With GW (G0W0 from r²SCAN), we obtain for Ga3Al4As6Sb (Imm2) a calculated widest gap near the Fermi level of 1.599 eV and a calculated gap between filled and empty levels of 1.599 eV. With HSE06, we obtain for a neutral interstitial hydrogen atom in AgCu2AsS4 (I-42m) (supercell of 40 atoms) a calculated widest gap near the Fermi level of 1.090 eV and a calculated gap between filled and empty levels of 0.000 eV. Calculations on an arsenic-for-nitrogen substitution (site 2 of 3) in α-triphosphorus pentanitride (C2/c) (1 of 20 replaced) with LDA yield a calculated widest gap near the Fermi level of 3.121 eV and a calculated gap between filled and empty levels of 3.121 eV. Experiment gives P3N5 (amorphous) an optical gap of 5.1 eV (film, approximate value). Calculations on a lithium-for-magnesium substitution (site 1 of 2) in MgBiO3 (R3) (1 of 8 replaced) with r2SCAN yield a calculated widest gap near the Fermi level of 1.079 eV and a calculated gap between filled and empty levels of 0.000 eV. Calculations on the neutral tellurium vacancy (5-fold site) in CsLaCdTe3 (Cmcm) (supercell of 36 atoms) with B1WC yield a calculated widest gap near the Fermi level of 2.173 eV and a calculated gap between filled and empty levels of 2.173 eV. Calculations on an antimony-for-tellurium substitution (4-fold site) in K2Te5 (C2/m) (1 of 20 replaced) with MS0 (remark: doubtful: the moment doesn't fit the electron count, so bands are partly filled on this k-mesh) yield a calculated widest gap near the Fermi level of 0.452 eV and a calculated gap between filled and empty levels of 0.000 eV. Calculations on a silicon-for-oxygen substitution in 3R-ScCuO2 (1 of 14 replaced) with HSE06 yield a calculated widest gap near the Fermi level of 1.419 eV and a calculated gap between filled and empty levels of 0.695 eV. In experiments on undoped ScCuO2 (3-layer polytype, R-3m), the optical gap is 3.88 eV (powder, UV-vis absorption spectra). Calculations on lead metastannate (C2/c) with HSE06 yield a calculated widest gap near the Fermi level of 2.848 eV and a calculated gap between filled and empty levels of 2.848 eV. When PbSnO3 (Fd-3m) is measured, the band gap is 2.8 eV (powder, UV-vis diffuse reflectance). With DD-r²SCANH, we obtain for SrMnTeO6 (P312) a calculated widest gap near the Fermi level of 4.786 eV, a calculated gap between filled and empty levels of 4.786 eV and a largest spin moment on one atom of 2.801 μB. Calculations on the neutral cadmium vacancy (site 6 of 6) in MgCd6Se6Te (R3m) (supercell of 42 atoms) with PBEsol yield a calculated widest gap near the Fermi level of 0.420 eV and a calculated gap between filled and empty levels of 0.000 eV. With DD-RSH-CAM, we obtain for a bromine-for-iodine substitution in SrCaPI (R3m) (14.3% Br-doped) a calculated widest gap near the Fermi level of 2.756 eV and a calculated gap between filled and empty levels of 2.756 eV. With LDA, we obtain for the neutral sulfur vacancy (site 3 of 3) in gallium(II) sulfide (C2/m) (supercell of 36 atoms) a calculated widest gap near the Fermi level of 1.217 eV and a calculated gap between filled and empty levels of 1.217 eV. In the lab, undoped GaS (β) shows a band gap of 2.5 eV (indirect). With r2SCAN, we obtain for a neutral native selenium interstitial in Cd2Zn4S5Se (Cm) (supercell of 36 atoms) a calculated widest gap near the Fermi level of 1.649 eV and a calculated gap between filled and empty levels of 1.649 eV. Calculations on double perovskite Ca2FeSbO6 with HSE06 (remark: not the ground state) yield a calculated widest gap near the Fermi level of 3.144 eV, a calculated gap between filled and empty levels of 3.144 eV and a largest spin moment on one atom of 4.230 μB. With DD-RSH-CAM, we obtain for Ba2LaTaO6 (R-3) a calculated widest gap near the Fermi level of 6.270 eV and a calculated gap between filled and empty levels of 6.270 eV. With DD-RSH-CAM, we obtain for a selenium-for-bromine substitution (site 2 of 2) in Ca4PAsBr2 (P2/m) (1 of 8 replaced) (remark: doubtful: a hybrid seldom loses a moment, so this one has probably kept a false state from its start) a calculated widest gap near the Fermi level of 1.991 eV, a calculated gap between filled and empty levels of 0.000 eV, a net spin moment of the cell of 0.000 μB and a largest spin moment on one atom of 0.000 μB. Calculations on Ge3Si3N8 (P-6) with PBEsol yield a calculated widest gap near the Fermi level of 3.078 eV and a calculated gap between filled and empty levels of 3.078 eV. With PBEsol, we obtain for Be substituting for In in hexagonal InGaO3 (P63/mmc) (1 in 6) a calculated widest gap near the Fermi level of 1.594 eV and a calculated gap between filled and empty levels of 0.000 eV. Experimentally, undoped InGaO3 (β-Ga2O3 type, C2/m) has a band gap of 3.3 eV (approximate). With M06-2X, we obtain for Cd substituting for Hg (site 1 of 2) in Ag3Hg2In3Te8 (P-4) (1 in 4) a calculated widest gap near the Fermi level of 3.099 eV and a calculated gap between filled and empty levels of 3.099 eV. Calculations on a phosphorus-for-oxygen substitution (site 6 of 7) in PbZr3O7 (P21/m) (1 of 28 replaced) with BLYP yield a calculated widest gap near the Fermi level of 1.909 eV and a calculated gap between filled and empty levels of 0.538 eV. Calculations on a tungsten-for-vanadium substitution in alpha-copper(II) orthovanadate (1 of 4 replaced) with HISS (remark: doubtful) yield a calculated widest gap near the Fermi level of 1.063 eV. When undoped Cu3V2O8 (P-1) is measured, the band gap is 2.18 eV (powder, diffuse reflectance). With EV93, we obtain for a two-dimensional (2D) nanosheet of Ga6Se5S a calculated widest gap near the Fermi level of 2.388 eV and a calculated gap between filled and empty levels of 2.388 eV. With HSE06, we obtain for a manganese-for-silicon substitution in tetragonal silicon disulfide (I-42d) (1 of 8 replaced) (remark: doubtful) a calculated widest gap near the Fermi level of 1.587 eV. Calculations on a neutral Co vacancy in Rb2CoNi2S4 (Fmmm) (36-atom cell) with r²SCANh (remark: doubtful) yield a calculated widest gap near the Fermi level of 0.811 eV. With HISS, we obtain for manganese thiochromite (P-1) a calculated widest gap near the Fermi level of 2.123 eV, a calculated gap between filled and empty levels of 2.123 eV and a largest spin moment on one atom of 4.384 μB. In experiments on MnCr2S4 (Fd-3m), the ordered moment is 4.7 μB (powder, for Mn, 4.2 K, neutron diffraction). With B3LYP, we obtain for BaCe2ZnS5 (I4/mcm) (remark: doubtful) a calculated widest gap near the Fermi level of 1.990 eV. With r2SCAN, we obtain for the neutral barium vacancy in BaCaCdSb2 (Cmc21) (supercell of 30 atoms) a calculated widest gap near the Fermi level of 0.652 eV and a calculated gap between filled and empty levels of 0.000 eV. Calculations on a cesium-for-barium substitution in Ba2CaS3 (P-3m1) (1 of 8 replaced) with vdW-DF-cx yield a calculated widest gap near the Fermi level of 2.232 eV and a calculated gap between filled and empty levels of 0.000 eV. With LDA, we obtain for copper(I) tetracyanoborate (P-43m) a calculated widest gap near the Fermi level of 3.449 eV and a calculated gap between filled and empty levels of 3.449 eV. Calculations on a cadmium-for-zinc substitution in Zn4B6O13 (I-43m) (1 of 8 replaced) with LDA yield a calculated widest gap near the Fermi level of 3.216 eV and a calculated gap between filled and empty levels of 3.216 eV. Experimentally, undoped Zn4B6O13 (I-43m) has a band gap of 5.8 eV. With DSH, we obtain for F substituting for O (site 1 of 3) in CsNbP2O8 (C2/m) (1 in 24) a calculated widest gap near the Fermi level of 3.779 eV, a calculated gap between filled and empty levels of 2.200 eV, a net spin moment of the cell of 1 μB and a largest spin moment on one atom of 0.501 μB. Calculations on RbAuZnS2 (Cmme) with HSE06 yield a calculated widest gap near the Fermi level of 2.737 eV and a calculated gap between filled and empty levels of 2.737 eV.